First-principles data

When BeCdZnTe3 in P3m1 is calculated with LDA, the hole conductivity effective mass (directional harmonic mean) is 0.241 mₑ.
When zincblende gallium phosphide ((001) biaxial strain, ε = -0.8%) is calculated with revTPSS, the hole conductivity effective mass (directional harmonic mean) is 0.218 mₑ, the strain energy per atom is 1.208 meV/atom and the mean in-plane stress σ∥ (positive = tensile) is -1.117 GPa. In experiments on unstrained GaP (F-43m), the hole mass is 0.5 m_e (mean value).
When rocksalt strontium telluride ((110) biaxial strain, ε = +2.4%) is calculated with PBE, the hole conductivity effective mass (directional harmonic mean) is 0.354 mₑ, the strain energy per atom is 8.178 meV/atom and the mean in-plane stress σ∥ (positive = tensile) is 1.421 GPa.
When O8Rb3Ta in #121 is calculated with PBEsol+U (remark: doubtful), the hole conductivity effective mass (directional harmonic mean) is 3.917 mₑ.
We ran TPSS on N2Sr2Zn in #139 (in the unit cell of Ca2ZnN2) and found that its hole conductivity effective mass (directional harmonic mean) is 0.611 mₑ.
When beryllium molybdate in #216 is calculated with r²SCAN (remark: doubtful), the hole conductivity effective mass (directional harmonic mean) is 2.419 mₑ.
When Al4SbAs3 in P-43m is calculated with revPBE+D3(BJ), the hole conductivity effective mass (directional harmonic mean) is 0.214 mₑ.
When wurtzite aluminum phosphide in #186 is calculated with GLLB-SC, the hole conductivity effective mass (directional harmonic mean) is 0.513 mₑ.
When B1 rubidium iodide is calculated with PBEsol, the hole conductivity effective mass (directional harmonic mean) is 1.055 mₑ, the shear modulus (VRH average) is 5.30 GPa, the Young's modulus (Voigt–Reuss–Hill average) is 13.71 GPa, the c11 is 27.36 GPa and the c12 is 2.93 GPa. Experimentally, RbI (Fm-3m) has a shear modulus of 5.03 GPa (NaCl structure, polycrystal, 298 K, Voigt-Reuss-Hill average of single-crystal constants, from single-crystal elastic constants), a Young's modulus of 13.04 GPa (NaCl structure, polycrystal, 298 K, Voigt-Reuss-Hill average of single-crystal constants, from single-crystal elastic constants), a C11 of 25.56 GPa (cubic, single crystal, 300 K) and a C12 of 3.82 GPa (cubic, single crystal, 300 K).
We ran PBEsol on zinc-blende BP in F-43m (+2.4% uniaxial strain along [001]) and found that its hole conductivity effective mass (directional harmonic mean) is 0.273 mₑ, its shear modulus (VRH average) is 159.4 GPa, its Young's modulus (Voigt–Reuss–Hill average) is 358.9 GPa, its strain energy per atom is 6.492 meV/atom and its stress along the uniaxial loading direction (positive for tension) is 7.598 GPa. In the lab, unstrained BP (F-43m) shows a shear modulus of 136 GPa and a Young's modulus of 324 GPa.
We ran WC on Tl2CdCl4 in I4/mmm (remark: doubtful) and found that its hole conductivity effective mass (directional harmonic mean) is 0.749 mₑ.
When BLiO4Pb in #82 is calculated with PBEsol, the hole conductivity effective mass (directional harmonic mean) is 2.565 mₑ, the shear modulus (VRH average) is 33.52 GPa, the Young's modulus (Voigt–Reuss–Hill average) is 87.84 GPa, the c11 is 134.2 GPa and the c12 is 50.03 GPa.
When MgCN2 in R-3m (+2.4% biaxial strain in the (0001) plane, other dimensions held) is calculated with r²SCAN, the hole conductivity effective mass (directional harmonic mean) is 1.214 mₑ, the strain energy per atom is 6.962 meV/atom and the mean in-plane stress σ∥ (positive = tensile) is 4.462 GPa.
When perovskite cesium cadmium fluoride is calculated with revPBE (remark: doubtful), the hole conductivity effective mass (directional harmonic mean) is 1.233 mₑ.
When ScAgSe2 in P-3m1 (-0.75% biaxial strain in the (0001) plane) is calculated with GLLB-SC, the hole conductivity effective mass (directional harmonic mean) is 0.299 mₑ.
We ran revPBE+D3(BJ) on wurtzite ZnS in P63mc (+2% biaxial strain in the (0001) plane) and found that its hole conductivity effective mass (directional harmonic mean) is 0.405 mₑ, its strain energy per atom is 6.913 meV/atom and its mean in-plane stress σ∥ (positive = tensile) is 2.615 GPa. In experiments on unstrained ZnS (P63mc), the hole mass is 0.49 m_e (in the basal plane, top).
When GeSi3 in #156 ((0001) biaxial strain, ε = +0.8%) is calculated with WC, the hole conductivity effective mass (directional harmonic mean) is 0.193 mₑ.
When w-boron arsenide is calculated with GFN1-xTB (tight binding), the hole conductivity effective mass (directional harmonic mean) is 0.263 mₑ.
When AlGaP2 in #115 ((001)-plane biaxial strain: +2%, cell clamped out of plane) is calculated with PBEsol, the hole conductivity effective mass (directional harmonic mean) is 0.280 mₑ and the strain energy per atom is 8.755 meV/atom.
When CdS2Zn in #115 (P = 0.5 GPa) is calculated with PBEsol+D3(BJ)+SOC, the hole conductivity effective mass (directional harmonic mean) is 0.347 mₑ.
When AlN2Y in #156 ((0001) biaxial strain, ε = +1%) is calculated with rSCAN (remark: doubtful), the hole conductivity effective mass (directional harmonic mean) is 2.782 mₑ.
When NaNCO in R3m (+1% biaxial strain in the (0001) plane) is calculated with PBEsol, the hole conductivity effective mass (directional harmonic mean) is 2.489 mₑ, the shear modulus (VRH average) is 5.76 GPa, the Young's modulus (Voigt–Reuss–Hill average) is 16.04 GPa, the c11 is 33.09 GPa and the c12 is 11.82 GPa.
When cubic antiperovskite Ca3NSb is calculated with PBE, the hole conductivity effective mass (directional harmonic mean) is 0.152 mₑ.
We ran AM05 on AlIn2N3 in #156 (in the unit cell of Ga2AlN3) and found that its hole conductivity effective mass (directional harmonic mean) is 0.374 mₑ.